Q: What does DFT-LDA give for Li5NaCl6 in C2/m (remark: doubtful)?
A: The directionally averaged hole effective mass (harmonic mean) is 1.132 m_e.

Q: What does DFT-LDA give for InGaS2 in P-6m2 (external pressure of 0.5 GPa)?
A: The mean atomic volume is 22.4 A^3/atom.

Q: What does HSE06@PBE give for In2AlGaO6 in R3 (+1.2% biaxial strain in the (0001) plane)?
A: The calculated E_gap is 3.22 eV.

Task: estimate the GGA-PBEsol result for sodium tetrachloroindate in R-3m (remark: doubtful).
Answer: directionally averaged hole effective mass (harmonic mean) 1.706 m_e

Q: What does r2SCAN meta-GGA give for Sn3Si2 in Cm?
A: The cell parameter a is 14.27 angstrom, the b is 4.326 angstrom, the c is 10.57 angstrom, the density is 4.801 g/cm³, the mean nearest-neighbor separation is 2.533 angstrom and the ∠(a, c) of the conventional cell is 119.0 deg.

Q: What does MACE-MPA-0 (machine-learned potential) give for layered perovskite LiLaNb2O7 in I-4m2?
A: The mean atomic volume is 13.9 A^3/atom.

Q: What does GGA-PBEsol give for bismuth indate in Pnma?
A: The calculated E_gap is 2.24 eV.

Q: What does MS2 give for a sheet of WReSe4?
A: The work function φ is 4.39 eV.

In experiments on Mn3AlC (Pm-3m), the ordered moment is 1.25 μB (perovskite type, for Mn).
Q: What does DFT-LDA give for Mn3AlC in Pm-3m?
A: The electronic density of states near the Fermi level (within about 0.2 eV) is 0.770 states/eV per atom, the spin polarization near the Fermi level is -42.33 % and the max. atomic spin moment ms is 1.425 μ_B.

Q: What does PET-OMat-S (machine-learned potential) give for ZrTi2Cr2N5 in R3m (remark: without LO-TO splitting)?
A: The top zone-centre optical mode is 578 cm⁻¹.

Q: What does GGA-PBEsol give for Ag2CuAl in P3m1 (uniaxially strained by -0.8% along [11-20])?
A: The mean lateral strain ε_lat is 0.250 %.

Q: What does GGA-PBE give for Sc2AlN3 in P-3m1?
A: The G_VRH is 144.0 GPa, the VRH-averaged elastic modulus E is 351.9 GPa, the elastic stiffness coefficient c11 is 423.8 GPa, the elastic stiffness coefficient c12 is 120.2 GPa and the elastic stiffness coefficient c13 is 87.29 GPa.

Task: estimate the BLYP result for In2GaP2As in P3m1.
Answer: incompressibility 47 GPa

Q: What does PET-OMat-S (machine-learned potential) give for Cu6GaBi in P-6m2 (+1% biaxial strain in the (0001) plane)?
A: The mean atomic volume is 14.6 A^3/atom.

Q: What does GGA-PBE give for MgAgCd2 in Fm-3m?
A: The electronic density of states near the Fermi level (within about 0.2 eV) is 0.271 states/eV per atom, the mean Fermi velocity ⟨vF⟩ is 13.03 10⁵ m/s, the elastic stiffness coefficient c11 is 49.97 GPa, the elastic stiffness coefficient c12 is 59.90 GPa, the elastic stiffness coefficient c44 is 39.42 GPa and the free-carrier plasma energy averaged over all directions is 7.976 eV.

Task: estimate the GGA-PBEsol result for Cd4SSeTe2 in Pm (external pressure of 2 GPa) (remark: doubtful: the gap is so narrow that the bands may be crossed or inverted).
Answer: calculated direct gap Eg,dir 0.053 eV

Task: estimate the GGA-PBEsol result for a sheet of VSSe.
Answer: electronic density of states near the Fermi level (within about 0.2 eV) 0.492 states/eV per atom, spin polarization near the Fermi level -10.54 %, mean 2D Young's modulus 88.19 N/m and max. atomic spin moment ms 0.725 μ_B

In the lab, unstrained Ag2O (Pn-3m) shows a volume of 17.50 Å³/atom (diffraction).
Task: estimate the GGA-PBEsol result for cubic disilver oxide (under biaxial strain of -1.6% in the (001) plane).
Answer: mean atomic volume 17.3 A^3/atom

Task: estimate the GGA-PBE result for TaNbN2 in P3m1.
Answer: electronic density of states near the Fermi level (within about 0.2 eV) 0.247 states/eV per atom

Task: estimate the GGA-PBEsol result for Fe9PtPd2 in Cmmm.
Answer: mean atomic volume 12.3 A^3/atom

Q: What does GGA-PBE give for SrAg4PbO4 in C2?
A: The cell parameter a is 8.927 angstrom, the b is 8.990 angstrom, the c is 6.412 angstrom, the density is 6.870 g/cm³, the mean nearest-neighbor separation is 2.139 angstrom and the ∠(a, c) of the conventional cell is 132.1 deg.

Q: What does GGA-PBE give for Sc5FeSb9 in P4/n?
A: The formation enthalpy is -0.49 eV/atom.

Q: What does MACE-MPA-0 (machine-learned potential) give for GaAl in R-3m (under biaxial strain of -1.5% in the (10-10) plane)?
A: The E_strain is 1.984 meV atom⁻¹ and the half-trace of the in-plane stress tensor (compression negative) is -1.219 GPa.

Q: What does PET-MAD-S 1.6 (machine-learned potential) give for Cd2Zn6S7Se in Cm (under biaxial strain of +1.5% in the (010) plane)?
A: The mean atomic volume is 21.7 A^3/atom.

Task: estimate the r2SCAN+D4 result for monoclinic barium bismuth oxide in C2/m (under biaxial strain of +2% in the (100) plane) (remark: doubtful: the gap is so narrow that the bands may be crossed or inverted).
Answer: calculated direct gap Eg,dir 0.985 eV

As measured, NbC (Fm-3m) at ambient pressure has a zone-centre TO phonon of 17 THz (zone-centre optical mode, TO and LO not distinguished).
Task: estimate the RPBE result for rock salt columbium carbide (external pressure of 4.5 GPa) (remark: without LO-TO splitting).
Answer: top zone-centre optical mode 527 cm⁻¹

Q: What does SevenNet-l3i5 (machine-learned potential) give for LaBiGa2O6 in I-42m (remark: without LO-TO splitting)?
A: The top zone-centre optical mode is 666 cm⁻¹.

Q: What does PET-OMat-S (machine-learned potential) give for rutile (titanium(IV) oxide)?
A: The relative total energy (P6222 phase taken as zero) is -15.02 meV atom⁻¹.

Task: estimate the GGA-PBE result for MgCd2S3 in P63mc (under biaxial strain of -1% in the (10-10) plane).
Answer: mean atomic volume 24.8 A^3/atom

Task: estimate the GGA-PBEsol result for hexagonal InGaO3 in P63/mmc (uniaxially strained by +1.5% along [0001]).
Answer: frequency of the lowest Γ-point optical mode (negative values denote imaginary frequencies) 81.96 cm⁻¹, orientationally averaged electronic relative permittivity εr,∞ 4.574 and n∞ (orientational average) 2.139

Experimentally, FeP (Pnma) has a formation enthalpy of -28 kcal/mol (298 K).
Task: estimate the vdW-DF-cx result for MnP-type FeP in Pnma (remark: doubtful: it includes the strain energy of another functional's geometry).
Answer: formation enthalpy -0.69 eV/atom

In experiments on InN (P63mc), the density is 6.88 g/cm³.
Q: What does GGA-PBE give for indium mononitride in P-6m2?
A: The density is 7.941 g/cm³, the mean nearest-neighbor separation is 2.385 angstrom, the cell parameter a is 3.253 angstrom, the c is 2.940 angstrom and the minimum In–neighbor distance d_min is 2.385 angstrom.